With DFT-r2SCAN, we obtain for the (110) Ag4AuZn4 surface in I4/mmm, No. 139 (18.6 Å film) a work function of 4.41 eV. With HSE06+D3, we obtain for Ge2PtSe2Te2 in C2/m, No. 12 a volume of 25.6 Å³/atom. Calculations on a neutral In-site vacancy (site 2 of 2) in ordered In0.5Al0.5N in Pmn21, No. 31 (32-atom cell, from the pure elements) with r2SCAN+D4 yield a defect formation energy of 6.42 eV. With DFT-r2SCAN, we obtain for the (010) N2STi2 surface in Cmc21, No. 36 (8.9 Å film) a surface energy of 1.26 J/m2. Calculations on Ga substituting for Pt (next to 8 Co and 4 Pt) in Co4Pt5 in I4/mmm (1 in 15) with DFT-r2SCAN (remark: doubtful) yield a substitution energy of -0.85 eV. With DFT-PBEsol, we obtain for B-site Cd in BN in F-43m, No. 216 (1 in 27) (remark: doubtful: the moment doesn't fit the electron count, so bands are partly filled on this k-mesh) a net spin moment of the cell of 0.896 μB and a largest spin moment on one atom of 0.109 μB. Calculations on Ga2MgTi in P4/mmm, No. 123 with DFT (LDA) yield a density of states within about 0.4 eV of the Fermi level of 0.437 states/eV per atom. As measured, O8Sr3V2 (R-3m) has a volume of 14.10 Å³/atom (diffraction). Calculations on palmierite-type O8Sr3V2 with DFT-HSE06 yield a volume of 14.2 Å³/atom. With SCAN, we obtain for Ag2CuPS4 in Aem2, No. 39 a calculated band gap of 1.43 eV. With DFT-HSE06, we obtain for the (100) AcBLi2S4 surface in I-42m, No. 121 (12.6 Å film) a surface energy of 0.69 J/m2. With DFT-HSE06, we obtain for the (11-20) CFFrO3Pb surface in P-6m2, No. 187 (10.8 Å film) (remark: doubtful: the cells may differ in a second way, such as a distortion that only some of them made, so their differences needn't come from the stated change) a calculated band gap of 4.67 eV. Calculations on a neutral Sr-site vacancy in F2MnS2Sr2 in P-4m2, No. 115 (28-atom cell, from the pure elements) with DFT-HSE06 (remark: doubtful: it includes the strain energy of another functional's geometry) yield a defect formation energy of 8.75 eV.